First-principles data

Within HSEsol, Sr2PtZn intermetallic (R3m) is found to have a min. optical phonon freq. at Γ (imag. as negative) of 74.78 1/cm. Al2Se4Te (I4/m) (+1% biaxial strain in the (001) plane) was studied in DFT-r2SCAN, where its min. optical phonon freq. at Γ (imag. as negative) equals 89.27 1/cm, its mean phonon thermal conductivity κ_ph at a temperature of 300 K equals 4.166 W/m·K, its lattice thermal conductivity perpendicular to the c axis at 300 K equals 3.456 W/m·K, its lattice thermal conductivity parallel to c (300 K) equals 5.587 W/m·K and its average lattice thermal conductivity of the isotopically pure crystal at 300 K equals 4.253 W/m·K. SnGeSeTe (Pmc21) was studied in r2SCAN+rVV10, where its min. optical phonon freq. at Γ (imag. as negative) equals 30.25 1/cm. TaAlRu4 intermetallic (F-43m) was studied in HISS, where its min. optical phonon freq. at Γ (imag. as negative) equals -120.8 1/cm. Within DFT-PBEsol, the rhodium zinc antimonide Rh3Zn2Sb (P-3m1) (+1% uniaxial strain along [11-20]) is found to have a min. optical phonon freq. at Γ (imag. as negative) of 104.7 1/cm. CsBaAs (P4/nmm) was studied in DFT (LDA), where its min. optical phonon freq. at Γ (imag. as negative) equals 26.41 1/cm. InAl5As3Sb3 (P3m1) (-1% biaxial strain in the (11-20) plane) was studied in DFT-PBEsol, where its min. optical phonon freq. at Γ (imag. as negative) equals 31.44 1/cm. SiGe7 (P-4m2) (-3% uniaxial strain along [110], other dimensions held) was studied in PET-OMAD-S (machine-learned potential), where its min. optical phonon freq. at Γ (imag. as negative) equals 65.25 1/cm. the cesium rubidium gold fluoride CsRbAuF6 (Cm) (+1% biaxial strain in the (010) plane) was studied in PET-MAD-S 1.6 (machine-learned potential), where its min. optical phonon freq. at Γ (imag. as negative) equals 62.41 1/cm. Ag2CdGeSe2Te2 (C2) was studied in PET-OMAD-S (machine-learned potential), where its min. optical phonon freq. at Γ (imag. as negative) equals 26.87 1/cm. Within DFT (LDA), Heusler InPd2Zr is found to have a min. optical phonon freq. at Γ (imag. as negative) of 85.57 1/cm. gray Se (-2.25% biaxial strain in the (10-10) plane, other dimensions held) was studied in r2SCAN+D3(BJ), where its min. optical phonon freq. at Γ (imag. as negative) equals 116.9 1/cm. NaHF (C2/m) was studied in DFT-PBEsol, where its min. optical phonon freq. at Γ (imag. as negative) equals 101.7 1/cm, its relative permittivity ε_r (electronic contribution, averaged over directions) equals 1.803 and its n_∞ (orientational average) equals 1.343. Within DFT-PBEsol, the rubidium sodium zirconium fluoride RbNaZrF6 (P312) is found to have a min. optical phonon freq. at Γ (imag. as negative) of 62.46 1/cm, a relative permittivity ε_r (electronic contribution, averaged over directions) of 1.930, a n_∞ (orientational average) of 1.389 and a birefringence Δn (n_e − n_o) of -0.016. Within DFT-PBEsol, the lead copper oxide PbCu2O3 (Cmmm) (on the lattice of BaCu2O3) (remark: doubtful: a control may not isolate what it is meant to, or may not be quite as described) is found to have a min. optical phonon freq. at Γ (imag. as negative) of -187.6 1/cm. Within DFT-PBEsol, B2O4Pd (C2/c) is found to have a min. optical phonon freq. at Γ (imag. as negative) of 140.3 1/cm. 2H-SnS2 (P-3m1) (-1.5% biaxial strain in the (0001) plane) was studied in rev-vdW-DF2, where its min. optical phonon freq. at Γ (imag. as negative) equals 200.4 1/cm, its mean phonon thermal conductivity κ_ph at a temperature of 300 K equals 11.30 W/m·K, its lattice thermal conductivity perpendicular to the c axis at 300 K equals 15.87 W/m·K, its lattice thermal conductivity parallel to c (300 K) equals 2.148 W/m·K and its average lattice thermal conductivity of the isotopically pure crystal at 300 K equals 11.57 W/m·K. When SnS2 (P-3m1) is measured, the thermal conductivity is 3.45 W/(m K) (nanostructure, 16 nm, in the basal plane, 295 K, microfabricated thermoelectric measurement platform). Within DFT-r2SCAN, the indium aluminum nitride In3AlN4 (Pm) is found to have a min. optical phonon freq. at Γ (imag. as negative) of 89.71 1/cm. the radium cadmium arsenide RaCd2As2 (P-3m1) was studied in HISS, where its min. optical phonon freq. at Γ (imag. as negative) equals 58.92 1/cm. Within DFT-r2SCAN, ZrNbN2 (P4/mmm) is found to have a min. optical phonon freq. at Γ (imag. as negative) of 131.8 1/cm. the mercury scandium gold silicide HgScAu2Si2 (P-6m2) (+1.5% biaxial strain in the (0001) plane) was studied in PET-OMAD-S (machine-learned potential), where its min. optical phonon freq. at Γ (imag. as negative) equals 62.64 1/cm. the copper silver chloride Cu3AgCl4 (I-42m) was studied in DFT-HSE06, where its min. optical phonon freq. at Γ (imag. as negative) equals 35.50 1/cm. the rubidium cadmium phosphide Rb4CdP2 (R-3m) was studied in DFT-HSE06, where its min. optical phonon freq. at Γ (imag. as negative) equals 38.80 1/cm. Within DFT-r2SCAN, As2Ga2InSb (Imm2) is found to have a min. optical phonon freq. at Γ (imag. as negative) of 47.60 1/cm, a mean phonon thermal conductivity κ_ph at a temperature of 300 K of 14.26 W/m·K and an average lattice thermal conductivity of the isotopically pure crystal at 300 K of 14.40 W/m·K. BiCu2LaO2Se2 (P4mm) (+1.5% biaxial strain in the (100) plane, other dimensions held) was studied in DFT-HSE06, where its min. optical phonon freq. at Γ (imag. as negative) equals 18.56 1/cm. BrCl5LuNa3 (P1) was studied in DFT-r2SCAN, where its min. optical phonon freq. at Γ (imag. as negative) equals 60.96 1/cm, its relative permittivity ε_r (electronic contribution, averaged over directions) equals 2.609 and its n_∞ (orientational average) equals 1.615. Within PET-OMAD-S (machine-learned potential), In3Ni3Rh3ScY2 (Imm2) (+0.5% biaxial strain in the (010) plane) is found to have a min. optical phonon freq. at Γ (imag. as negative) of 58.69 1/cm. MgSn2O5 (Cmcm) was studied in DFT-r2SCAN, where its min. optical phonon freq. at Γ (imag. as negative) equals 87.69 1/cm, its mean phonon thermal conductivity κ_ph at a temperature of 300 K equals 10.79 W/m·K and its average lattice thermal conductivity of the isotopically pure crystal at 300 K equals 10.91 W/m·K. Within DFT-PBEsol, Hf6N2O (P-31m) (at 2.5 GPa) is found to have a min. optical phonon freq. at Γ (imag. as negative) of 99.89 1/cm. the strontium lead selenide SrPb3Se4 (Cmmm) was studied in BEEF-vdW, where its min. optical phonon freq. at Γ (imag. as negative) equals 23.01 1/cm. Within DFT (LDA), the palladium selenide PdSe2 (P21/c) (-1% biaxial strain in the (001) plane) is found to have a min. optical phonon freq. at Γ (imag. as negative) of 49.09 1/cm. SrMg2ZnGa intermetallic (I4mm) was studied in PET-OMAD-S (machine-learned potential), where its min. optical phonon freq. at Γ (imag. as negative) equals 99.35 1/cm.